First-principles data

PBE run on MgAg4Sn (space group F-43m) finished: energy of formation = -0.05 eV per atom
revPBE+D3 run on tetragonal RbKBrI (space group P4/mmm), (001) in-plane biaxial strain of +1.2% finished: volume = 48.7 Å³ per atom
rSCAN run on rock-salt NbC (space group Fm-3m) finished: density of states within about 0.2 eV of the Fermi level = 0.361 states/eV per atom, mean Fermi velocity = 8.275 10⁵ m/s
PBE run on trigonal Cs2Li2TeSe3 (space group P3m1), under 0.5 GPa (remark: doubtful) finished: hole mass (harmonic mean over directions) = 1.319 m_e
SevenNet-l3i5 (machine-learned potential) run on trigonal PbSiGe2 (space group P3m1), ε_[11-20] = -0.75%, uniaxial finished: energy relative to the unstrained cell = 0.250 meV/atom, uniaxial stress, positive in tension = -0.384 GPa
PBE run on tetragonal HfZr2GeO8 (space group P-4m2) finished: energy of formation = -2.86 eV per atom
LDA run on Ag (space group I4/mmm) finished: density = 11.07 g/cm³, mean distance to the nearest neighbour = 2.768 Å, lattice constant a = 3.313 Å, lattice constant c = 2.947 Å, mean distance from the Ag site to its 14 nearest neighbours = 2.949 Å [experimental value: Ag (Fm-3m): density = 10.5 g/cm³ (bulk)]
PBEsol run on orthorhombic iron cobalt nickel boride (Fe2CoNi3B6) (space group Amm2), (010) in-plane biaxial strain of -2.25% finished: density of states within about 0.4 eV of the Fermi level = 0.503 states/eV per atom, spin polarisation near the Fermi level = -12.97 %, largest spin moment on one atom = 0.917 μB, energy relative to the unstrained cell = 10.31 meV/atom, mean in-plane stress, positive in tension = -9.323 GPa
PBE run on rhombohedral magnesium cadmium tin oxide (MgCdSn2O6) (space group R3), (0001) in-plane biaxial strain of +1% finished: hole mass (harmonic mean over directions) = 2.259 m_e
SevenNet-l3i5 (machine-learned potential) run on KCuMoN2 (space group P-4m2), -0.5% uniaxial strain along [100] finished: volume = 16.6 Å³ per atom
LDA run on SnS (stannous sulfide), free-standing 2D crystal finished: mean in-plane Young's modulus of the sheet = 33.10 N/m
SevenNet-0 (machine-learned potential) run on tetragonal calcium copper selenide (CaCuSe2) (space group P4/mmm) finished: energy of formation = -0.87 eV per atom
Stillinger-Weber (force field) run on tungsten molybdenum telluride (WMoTe4), free-standing 2D crystal (remark: without LO-TO splitting) finished: top optical phonon = 315 cm⁻¹
PET-MAD-S 1.6+D3(BJ) (machine-learned potential) run on wurtzite InN (space group P63mc) finished: volume = 15.4 Å³ per atom [experimental value: volume = 15.39 Å³/atom (diffraction)]
PBE run on InMn2AlSn2 (space group P4mm), spins alternating (001) planes finished: density of states within about 0.4 eV of the Fermi level = 0.595 states/eV per atom, largest spin moment on one atom = 2.960 μB, energy relative to the ferromagnetic start = -10.29 meV per Mn atom
HSE06 run on rhombohedral LaYLuScO6 (space group R3) finished: calculated smallest direct gap = 5.555 eV
PBEsol run on tetragonal samarium manganese aluminum arsenide (SmMn2AlAs) (space group I4mm) finished: energy of formation = -0.36 eV per atom
PBE run on trigonal Te (space group P3121), +2% biaxial strain in the (0001) plane finished: lowest optical phonon at the zone centre (negative if imaginary) = 80.89 cm⁻¹
PET-MAD-S 1.6 (machine-learned potential) run on rhombohedral HfZr3CN3 (space group R3m) finished: volume = 12.3 Å³ per atom
PET-OMAD-S (machine-learned potential) run on tetragonal TaW4GeSi9 (space group I4mm) finished: energy of formation = -0.41 eV per atom
MACE-MPA-0 (machine-learned potential) run on monoclinic Y2HfGeO7 (space group Cm) finished: volume = 12.9 Å³ per atom
r2SCAN+rVV10 run on tetragonal SnSe (stannous selenide) (space group P42/mmc) finished: calculated band gap = 0.00 eV [experimental value: SnSe (orthorhombic layered (GeS type), Pnma): band gap = 0.8 eV (single crystal, 300 K, optical reflectance)]
LDA run on trigonal aluminum yttrium oxide (AlYO3) (space group P3m1) finished: elastic constant C13 = 77.35 GPa, elastic constant C33 = 93.97 GPa, elastic constant C44 = 66.04 GPa, Poisson's ratio (Hill average) = 0.376, longitudinal speed of sound in a polycrystal = 5.742 km/s, transverse speed of sound in a polycrystal = 2.560 km/s [experimental value: AlYO3 (Pnma): longitudinal speed of sound = 8.13 km/s (at room temperature, from the elastic moduli and density); AlYO3 (perovskite structure, Pnma): transverse speed of sound = 4.57 km/s (polycrystal)]
revPBE run on cubic VS2 (vanadium(IV) sulfide) (space group Pa-3) finished: net moment = 0.51 μB per atom
PET-OMAD-S (machine-learned potential) run on orthorhombic Cd4Se2STe (space group Pmm2), ε_[100] = -1.5%, uniaxial finished: volume = 28.5 Å³ per atom
PBEsol run on tetragonal barium palladium phosphide (BaPd2P2) (space group P4/mmm) finished: lowest optical phonon at the zone centre (negative if imaginary) = 89.88 cm⁻¹
HSE06@PBE run on trigonal magnesium zinc oxide (MgZn2O3) (space group P-3m1), biaxially strained by +4.5% in the (0001) plane, cell otherwise fixed finished: calculated smallest direct gap = 3.208 eV [experimental value: MgZn2O3 (alloy, P63mc): band gap = 3.99 eV (film, optical transmission)]
PBEsol run on Al8NAs4Sb3 (space group P3m1), at 1 GPa finished: density of states within about 0.4 eV of the Fermi level = 0.087 states/eV per atom
HSE06@PBE run on trigonal Li3Ag3I5Br (space group P3m1) finished: calculated smallest direct gap = 2.695 eV
r²SCAN run on Sr2SnRuO6 (space group C2/m) finished: volume = 12.7 Å³ per atom
PET-OMat-S (machine-learned potential) run on monoclinic In2GaAs2Sb (space group Cm), (100) in-plane biaxial strain of +1.6% finished: volume = 30.4 Å³ per atom
PBEsol run on 2H-SiC (space group P63mc), started as wurtzite finished: calculated smallest direct gap = 3.863 eV [experimental value: SiC (3C, F-43m): smallest direct gap = 6.0 eV (298 K)]